First-principles data

GGA-PBEsol gives cubic CoNi3Cu8 (#221) a calculated density of 7.803 g/cc, an average nearest-neighbor distance of 2.341 angstrom, a cell length a of 5.408 angstrom and an average Cu-site bond length (4 nearest neighbors) of 2.342 angstrom.
GGA-PBEsol predicts that simple cubic Se (Pm-3m) (at 4 GPa) has a calculated density of 6.340 g/cc, an average nearest-neighbor distance of 2.745 angstrom and a d_min(Se–any atom) of 2.745 angstrom. Measurements on Se (metallic, P3121) at ambient pressure find a density of 4.79 g/cm³ (298 K).
GGA-PBE predicts that HfWN2 (P4/mmm) has a calculated density of 14.81 g/cc, an average nearest-neighbor distance of 2.219 angstrom, a cell length a of 3.139 angstrom, a c lattice constant of 4.444 angstrom and an average Hf-site bond length (6 nearest neighbors) of 2.220 angstrom.
GGA-PBE gives orthorhombic Ru2PtNi (#65) a calculated density of 13.86 g/cc, an average nearest-neighbor distance of 2.648 angstrom, a cell length a of 5.297 angstrom, a lattice parameter b of 7.698 angstrom, a c lattice constant of 2.679 angstrom and an average Ru-site bond length (12 nearest neighbors) of 2.683 angstrom.
GGA-PBEsol predicts that rhombohedral In2NP (#160) has a calculated density of 5.682 g/cc, an average nearest-neighbor distance of 2.262 angstrom, a cell length a of 3.812 angstrom, a c lattice constant of 19.13 angstrom and a mean first-shell distance ⟨R⟩ for the In site of 2.306 angstrom.
r2SCAN+rVV10 predicts that monoclinic Ga2B4N5As (#8) has a calculated density of 3.555 g/cc, an average nearest-neighbor distance of 1.565 angstrom, a cell length a of 14.66 angstrom, a lattice parameter b of 2.578 angstrom, a c lattice constant of 8.855 angstrom and an angle between the a and c axes of the conventional cell of 113.8 deg.
GGA-PBEsol gives NdNiO3 (Pm-3m) (remark: not the ground state) a calculated density of 8.008 g/cc, an average nearest-neighbor distance of 2.021 angstrom, a cell length a of 3.733 angstrom and an average Ni-site bond length (6 nearest neighbors) of 1.867 angstrom.
GGA-PBEsol gives trigonal TaSi3C2Ge2 (#156) a calculated density of 6.364 g/cc, an average nearest-neighbor distance of 2.114 angstrom, a cell length a of 3.083 angstrom, a c lattice constant of 13.78 angstrom and an average Ta-site bond length (10 nearest neighbors) of 2.914 angstrom.
GGA-PBE predicts that Sn4C3Ge (P-43m) has a calculated density of 6.239 g/cc, an average nearest-neighbor distance of 2.304 angstrom, a cell length a of 5.375 angstrom and an average Sn-site bond length (4 nearest neighbors) of 2.332 angstrom.
GGA-PBEsol gives Tl2KVF6 (Fm-3m) a calculated density of 5.941 g/cc, an average nearest-neighbor distance of 2.228 angstrom, a cell length a of 8.816 angstrom and an average Tl-site bond length (12 nearest neighbors) of 3.128 angstrom.
r²SCAN predicts that fcc scandium(II) hydride ((001) biaxial strain, ε = +3%) has a calculated density of 2.763 g/cc, an average nearest-neighbor distance of 2.094 angstrom, a smallest first-neighbour distance of hydrogen of 2.094 angstrom, a maximum first-shell H–neighbour separation r_max of 2.094 angstrom and a lattice strain perpendicular to the (001) planes of -2.006 %. In experiments on unstrained ScH2 (Fm-3m), the density is 2.851 g/cm³ (X-ray).
r²SCAN gives trigonal ordered In0.5Al0.5Sb (#156) a calculated density of 4.960 g/cc, an average nearest-neighbor distance of 2.719 angstrom, a cell length a of 4.486 angstrom, a c lattice constant of 7.401 angstrom and an average Sb-site bond length (4 nearest neighbors) of 2.758 angstrom.
DFT-LDA predicts that Fe4C (Pm-3m) has a calculated density of 8.069 g/cc, an average nearest-neighbor distance of 1.974 angstrom, a cell length a of 3.645 angstrom and an average C-site bond length (6 nearest neighbors) of 1.823 angstrom.
GGA-PBE predicts that trigonal ZrWN2 (#164) has a calculated density of 11.32 g/cc, an average nearest-neighbor distance of 2.224 angstrom, a cell length a of 2.945 angstrom, a c lattice constant of 5.920 angstrom and an average W-site bond length (6 nearest neighbors) of 2.193 angstrom.
r²SCAN predicts that orthorhombic silver(I) telluride (Ag2Te) (#64) has a calculated density of 7.959 g/cc, an average nearest-neighbor distance of 2.890 angstrom, a cell length a of 5.055 angstrom, a lattice parameter b of 7.484 angstrom, a c lattice constant of 7.574 angstrom and a d_min(Ag–any atom) of 2.890 angstrom. Experimentally, Ag2Te (hessite, monoclinic, P21/c) has a density of 8.4 g/cm³ (specific gravity of mineral).
GGA-PBE gives 2H-elemental silver a calculated density of 10.03 g/cc, an average nearest-neighbor distance of 2.925 angstrom, a cell length a of 2.925 angstrom, a c lattice constant of 4.817 angstrom and an average Ag-site bond length (12 nearest neighbors) of 2.934 angstrom. Experiment gives it a = 2.93, c = 4.79 Å (diffraction). Experiment gives Ag (Fm-3m) a density of 10.5 g/cm³ (pure).